Computed values

cubic N4 V3 Zr1 [Pm-3m] / r²SCAN / V/N 10 Å³/atom
orthorhombic Ca1 Ir1 O1 S2 [Cmcm] / r²SCAN / V/N 16 Å³/atom
Zn2SeTe [Pmmm] / r²SCAN / V/N 21 Å³/atom
1T-HfS$_2$ [P-3m1], +1.6% biaxial strain parallel to (0001) / LDA / V/N 21 Å³/atom
Au / GGA-PBE / V/N 18 Å³/atom; vs experiment: volume 16.96 Å³/atom (diffraction)
InLiO [C2/m], at 4 GPa / PET-OMAD-S (machine-learned potential) / V/N 15 Å³/atom
β-quartz SiO$_2$, -1% biaxial strain parallel to (0001) / BKS (force field) / V/N 14 Å³/atom; vs experiment: unstrained SiO2 (P6222): volume 13.23 Å³/atom (diffraction)
cubic Li2 Mg1 [Fd-3m], +1% biaxial strain parallel to (001) / r²SCAN / V/N 20 Å³/atom